RbCaZnF6 (Imma)
functional: r2SCAN
cell volume per atom: 15 Å^3/atom

AmZr2F11 (Ibam)
functional: r2SCAN
cell volume per atom: 15 Å^3/atom

Ba8MgIn2 (C2/m)
functional: r2SCAN
cell volume per atom: 49 Å^3/atom

La2Pd4Ge3Bi (P-4m2)
functional: r2SCAN
cell volume per atom: 21 Å^3/atom

Na3Y3NpS8 (R-3m)
functional: r2SCAN
cell volume per atom: 24 Å^3/atom

RbLuO2 (P6_3/mmc)
functional: r2SCAN
cell volume per atom: 16 Å^3/atom
experiment: RbLuO2 (R-3m): volume 15.98 Å³/atom (diffraction)

InVSe2 (P-6m2)
functional: r2SCAN
cell volume per atom: 23 Å^3/atom

Fe3Zn (P2/m)
functional: r2SCAN
cell volume per atom: 12 Å^3/atom